Within PBEsol, orthorhombic WMoCo in Imm2 is found to have a DOS within ~0.2 eV of E_F of 1.226 states/eV per atom, a Fermi-surface average of v_F of 2.547 10⁵ m/s, a shear modulus (VRH average) of 47.92 GPa, a Young's modulus E in the Hill approximation of 135.8 GPa, a Poisson's ratio ν_H in the Hill approximation of 0.417 and a longitudinal wave speed c_L in a polycrystal of 4.981 km/s.
Within HSE06, orthorhombic GdCu2 in Imma ((001) biaxial strain, ε = +3%) is found to have a DOS within ~0.2 eV of E_F of 0.544 states/eV per atom, a spin polarisation of the electronic states near the Fermi level of 10.44 % and a maximum atom-resolved spin moment of 7.176 Bohr magnetons.
Within r2SCAN, monoclinic ordered Ba0.5Ca0.5Mn2As2 in Pm ((001) biaxial strain, ε = -1%) is found to have a DOS within ~0.2 eV of E_F of 0.528 states/eV per atom, a spin polarisation of the electronic states near the Fermi level of 6.29 % and a maximum atom-resolved spin moment of 3.591 Bohr magnetons.
Within WC, trigonal NbSn2S2Se4 in P3m1 ((0001) biaxial strain, ε_∥ = +2.4%, ε_⊥ = 0) is found to have a DOS within ~0.2 eV of E_F of 0.642 states/eV per atom.
U2Pd2Sn in P4/mbm was studied in PBEsol, where its DOS within ~0.2 eV of E_F equals 3.042 states/eV per atom, its spin polarisation of the electronic states near the Fermi level equals 75.83 % and its maximum atom-resolved spin moment equals 1.841 Bohr magnetons. Measurements on it find an ordered moment of 2 μB (for U, 10 K, neutron diffraction).
Within r2SCAN, hexagonal MgInB4 in P6/mmm is found to have a DOS within ~0.2 eV of E_F of 0.151 states/eV per atom.
orthorhombic Ta3Pd in Cmmm (P = 8 GPa) was studied in LDA, where its DOS within ~0.2 eV of E_F equals 0.890 states/eV per atom and its Fermi-surface average of v_F equals 4.295 10⁵ m/s.
Within SG4, trigonal Ni2PtCu4Al3 in P3m1 (P = 4 GPa) is found to have a DOS within ~0.2 eV of E_F of 0.399 states/eV per atom.
Within HSE06, W5TaNi2 in P-4m2 is found to have a DOS within ~0.2 eV of E_F of 0.746 states/eV per atom.
orthorhombic YPd2Zn in Pmma was studied in r2SCAN, where its DOS within ~0.2 eV of E_F equals 0.439 states/eV per atom.
Within r2SCAN, V3WC4 in P4/mmm is found to have a DOS within ~0.2 eV of E_F of 0.520 states/eV per atom, an elastic tensor component C11 of 617.4 GPa, an elastic tensor component C12 of 232.0 GPa, an elastic tensor component C13 of 144.7 GPa and an elastic tensor component C44 of 198.4 GPa.
trigonal Pt2Al3 in P-3m1 (-1.2% [0001] uniaxial strain) was studied in SCAN, where its DOS within ~0.2 eV of E_F equals 0.171 states/eV per atom.
NdScSb in I4/mmm was studied in r2SCAN+SOC (remark: doubtful: the cells may be in different spin or electronic states, so their differences needn't come from the stated change), where its DOS within ~0.2 eV of E_F equals 1.136 states/eV per atom.
Zr4NiPtGe2Si2 in Cm was studied in r2SCAN+rVV10, where its DOS within ~0.2 eV of E_F equals 0.461 states/eV per atom.
Within r2SCAN, orthorhombic Pt3Al5 in Cmmm is found to have a DOS within ~0.2 eV of E_F of 0.238 states/eV per atom.
tetragonal Pt6CdAl in P4/mmm was studied in HSEsol, where its DOS within ~0.2 eV of E_F equals 0.547 states/eV per atom.
Within r2SCAN, orthorhombic MoCu5 in Cmmm is found to have a DOS within ~0.2 eV of E_F of 0.494 states/eV per atom.
Within r2SCAN, tetragonal Ni5CdAs in P4/mmm is found to have a DOS within ~0.2 eV of E_F of 0.915 states/eV per atom.
Within HSE06, orthorhombic FeTi2Si2 in Immm (sheared by +3% between the [001] and [010] axes) is found to have a DOS within ~0.2 eV of E_F of 0.488 states/eV per atom, an energy relative to the unstrained structure of 4.679 meV per atom and a shear stress of 3.730 GPa.
Within PBEsol+SOC, Zn3CuO in Pm-3m is found to have a DOS within ~0.2 eV of E_F of 0.265 states/eV per atom.
Within HISS, tetragonal CaPdGa2Ge in I4mm is found to have a DOS within ~0.2 eV of E_F of 0.185 states/eV per atom.
Within PBEsol+SOC, tetragonal NpCuAsO in P4/nmm is found to have a DOS within ~0.2 eV of E_F of 1.364 states/eV per atom, a maximum atom-resolved spin moment of 2.864 Bohr magnetons and a magnitude of the largest atomic orbital magnetic moment of 2.393 Bohr magnetons.
monoclinic BaSrPt2Ga3 in Cm was studied in HSE06, where its DOS within ~0.2 eV of E_F equals 0.358 states/eV per atom.
orthorhombic ZrAu3 in Pmmn was studied in M06-SX, where its DOS within ~0.2 eV of E_F equals 0.318 states/eV per atom.
Within PBEsol, cubic cadmium oxide in Fm-3m is found to have a DOS within ~0.2 eV of E_F of 0.236 states/eV per atom and a Fermi-surface average of v_F of 2.312 10⁵ m/s.
Within r2SCAN, Hf2PdZn in Fm-3m is found to have a DOS within ~0.2 eV of E_F of 1.204 states/eV per atom and a Fermi-surface average of v_F of 3.048 10⁵ m/s.
Within PBEsol, hexagonal Mn4NiC2As in P-6m2 is found to have a DOS within ~0.2 eV of E_F of 0.732 states/eV per atom, a spin polarisation of the electronic states near the Fermi level of -10.33 %, a shear modulus (VRH average) of 82.21 GPa, a Young's modulus E in the Hill approximation of 213.5 GPa, an elastic tensor component C11 of 272.0 GPa and an elastic tensor component C12 of 90.03 GPa.
Within LDA, tetragonal LaMn2In2B in P4/mmm (lattice parameters set to LaRu2In2B values) is found to have a DOS within ~0.2 eV of E_F of 0.948 states/eV per atom, a spin polarisation of the electronic states near the Fermi level of 20.20 % and a maximum atom-resolved spin moment of 2.195 Bohr magnetons.
RuAgCu2 in P2/m (+1.2% biaxial strain in the (001) plane) was studied in r2SCAN, where its DOS within ~0.2 eV of E_F equals 0.430 states/eV per atom, its Fermi-surface average of v_F equals 5.114 10⁵ m/s, its energy relative to the unstrained structure equals 4.300 meV per atom and its avg. in-plane stress (+ = tension) equals 4.139 GPa.
Within r2SCAN, tetragonal Al5N2P2As in I-4m2 (lattice parameters set to Al5N2P2Sb values) is found to have a DOS within ~0.2 eV of E_F of 0.064 states/eV per atom.
orthorhombic Sc2TaCo in Imm2 ((010) biaxial strain, ε = -1%) was studied in PBEsol, where its DOS within ~0.2 eV of E_F equals 0.936 states/eV per atom, its Fermi-surface average of v_F equals 2.484 10⁵ m/s, its energy relative to the unstrained structure equals 2.706 meV per atom and its avg. in-plane stress (+ = tension) equals -2.451 GPa.
Within PBEsol, K4CuP2 in R-3m is found to have a DOS within ~0.2 eV of E_F of 0.552 states/eV per atom, a spin polarisation of the electronic states near the Fermi level of -47.44 % and a maximum atom-resolved spin moment of 0.154 Bohr magnetons.